Simulation summary

wurtzite aluminum antimonide, biaxially strained by -0.5% in the (0001) plane by PBE → volume 30.0 Å^3/atom; vs experiment: unstrained AlSb (F-43m): volume 28.86 Å³/atom (diffraction)